First-principles data

crystal & space group & method & average volume per atom [Å³ per atom] & measured \\
\hline
Hg(SCN)Cl & Pnma & r²SCAN+rVV10 & 21.1 & - \\
Au$_{3}$K$_{3}$P$_{2}$ & R$\bar{3}$m & PBEsol & 26.0 & - \\
CKN$_{2}$Tl & Cm & r2SCAN & 18.8 & - \\
Au$_{3}$RhSn$_{4}$ & P2/m & r²SCAN+rVV10 & 21.4 & - \\
Ca$_{2}$CoO$_{6}$Ta & R$\bar{3}$ & r²SCAN+U & 11.1 & - \\
Mg$_{2}$PdSb & Fm$\bar{3}$m & r2SCAN & 19.4 & - \\
LiMgO$_{4}$V & Cmcm & r2SCAN & 11.4 & volume 10.80 Å³/atom (293 K, diffraction) \\
Te$_{2}$Ti$_{3}$ & I4/mmm & r²SCAN+D4 & 22.3 & - \\
InMg$_{5}$Si & P4/mmm & r2SCAN & 21.7 & - \\
LiCuSn & F-43m & r2SCAN & 18.3 & - \\
O$_{3}$P$_{2}$S$_{2}$ & Pnn2 & r²SCAN+rVV10 & 18.5 & O3P2S2 (I-4c2): volume 19.88 Å³/atom (diffraction) \\
MgIn2Se4 & R-3m & r²SCAN+rVV10 & 27.1 & - \\
K2BrCl5 & R-3m & r²SCAN+rVV10 & 26.8 & - \\
Mo$_{2}$Te$_{6}$W & P$\bar{6}$m2 & HSE06+D3 & 25.4 & - \\
Al$_{7}$Li & Fm$\bar{3}$m & r2SCAN & 16.0 & - \\
GeO$_{8}$TiZr$_{2}$ & Cmmm & r2SCAN & 11.4 & - \\
NaNbO2 & P-6m2 & HSE06 & 10.9 & NaNbO2 (P63/mmc): volume 11.01 Å³/atom (diffraction) \\
NNa$_{3}$O$_{3}$W & Pmn2$_{1}$ & r2SCAN & 15.8 & - \\
Cl$_{2}$NbSe$_{2}$Ta & P3m1 & r²SCAN+D4 & 21.1 & - \\
NNb$_{2}$P & P6$_{3}$/mmc & r²SCAN+rVV10 & 13.4 & - \\
BaMgSn$_{2}$ & Cmcm & r2SCAN & 31.7 & - \\
BaY2Si2O7F2 & P-1 & r²SCAN+rVV10 & 13.2 & volume 13.37 Å³/atom (293 K, diffraction) \\
michenerite (BiPdTe) & - & r2SCAN & 25.3 & - \\
HgKLiS$_{2}$ & P3m1 & r²SCAN+rVV10 & 23.1 & - \\
C$_{3}$O$_{9}$Y$_{2}$ & C2 & r2SCAN & 11.6 & - \\
CaPd2Be2 & I4/mmm & r2SCAN & 15.8 & - \\
SnZr$_{3}$ & P6$_{3}$/mmc & r2SCAN & 22.3 & SnZr3 (Pm-3n): volume 22.31 Å³/atom (diffraction) \\
NaBaHg2Sn2 & P-6m2 & PBE & 29.7 & - \\
InNbS2 & P-6m2 & PBEsol & 19.1 & - \\
CsAgO & Cmcm & PBEsol & 29.1 & CsAgO (I4/m): volume 27.01 Å³/atom (diffraction) \\
Zn$_{2}$H$_{4}$C(CO$_{3}$)$_{2}$ & Cm & r2SCAN & 10.7 & - \\
Ca$_{2}$H$_{6}$LiRh & Fm$\bar{3}$m & r2SCAN & 9.9 & - \\